{"formula": "Rh2TaMg", "sg": "P4/mmm", "xc": "DFT-HSE06", "remark": "doubtful: it includes the strain energy of another functional's geometry", "formation energy from the elements [eV atom⁻¹]": -0.72}
{"formula": "InAgCa2", "sg": "Fm-3m", "xc": "DFT-HSE06", "calculated VBM–CBM gap [eV]": 0.00}
{"formula": "ZrSiC2", "sg": "P3m1", "xc": "SOGGA11", "effective mass of electrons [m₀]": 0.28}
{"formula": "defect chalcopyrite Ga2CdS4", "xc": "PET-OMAD-S (machine-learned potential)", "average volume per atom [Å³ per atom]": 22.2, "expt.": "volume = 22.37 Å³/atom (diffraction)"}
{"formula": "CdMg2Pd9", "sg": "P-3m1", "xc": "SevenNet-0 (machine-learned potential)", "elastic stiffness constant C44 [GPa]": 21.67, "Poisson's ratio from the Hill-averaged bulk and shear moduli": 0.406, "longitudinal wave velocity of the polycrystalline aggregate [km s⁻¹]": 4.091, "transverse acoustic velocity v_T in polycrystalline form [km s⁻¹]": 1.631, "Debye temperature Θ_D from the average sound velocity [K]": 218.2}
{"formula": "PbNb2O6", "sg": "C2/m", "case": "+3% biaxial strain in the (001) plane, other dimensions held", "xc": "DFT-PBEsol", "lowest zone-centre optic mode frequency (negative when imaginary) [1/cm]": 27.05}
{"formula": "TaNO", "sg": "I41md", "xc": "PBE0-1/3", "calculated minimum direct band gap [eV]": 4.395, "expt.": "TaNO (C2/m): smallest direct gap = 2.59 eV (powder, optical)"}
{"formula": "TaMo2VSi4", "sg": "Pmm2", "xc": "DFT-r2SCAN", "near-Fermi-level density of states (DOS, window half-width ≈ 0.2 eV) [states/eV per atom]": 0.518}
{"formula": "PbBrI", "sg": "R-3m", "case": "ε_biax = -1% in the (0001) plane", "xc": "rVV10", "average volume per atom [Å³ per atom]": 38.8}
{"formula": "ZnPb4S4Se", "sg": "R3m", "xc": "DFT-r2SCAN", "average volume per atom [Å³ per atom]": 31.8}
{"formula": "Cu2TlGaSe4", "sg": "I-42m", "xc": "N12", "elastic stiffness constant C44 [GPa]": 34.08, "Poisson's ratio from the Hill-averaged bulk and shear moduli": 0.316, "longitudinal wave velocity of the polycrystalline aggregate [km s⁻¹]": 3.748, "transverse acoustic velocity v_T in polycrystalline form [km s⁻¹]": 1.943, "Debye temperature Θ_D from the average sound velocity [K]": 226.1}
{"formula": "ZnPtMg2", "sg": "P63/mmc", "xc": "SevenNet-0 (machine-learned potential)", "elastic stiffness constant C44 [GPa]": 24.19, "Poisson's ratio from the Hill-averaged bulk and shear moduli": 0.364, "longitudinal wave velocity of the polycrystalline aggregate [km s⁻¹]": 4.155, "transverse acoustic velocity v_T in polycrystalline form [km s⁻¹]": 1.923, "Debye temperature Θ_D from the average sound velocity [K]": 246.5}
{"formula": "B2NP", "sg": "P3m1", "case": "ε_biax = +1.5% in the (11-20) plane", "xc": "DFT-HSE06", "calculated VBM–CBM gap [eV]": 1.18}
{"formula": "InNaCl4", "sg": "I-4", "xc": "DFT-PBEsol", "remark": "doubtful", "direction-averaged hole mass m_h (harmonic mean) [m₀]": 2.653}
{"formula": "GaIn2P3", "sg": "I-4m2", "case": "pressure: 8 GPa", "xc": "PET-OMat-S (machine-learned potential)", "average volume per atom [Å³ per atom]": 22.2}
{"formula": "orthorhombic BaSi2", "sg": "Pnma", "case": "+0.5% [001] uniaxial strain", "xc": "DFT-PBEsol", "E_strain [meV per atom]": 0.112, "uniaxial stress (tension positive) [GPa]": 0.259}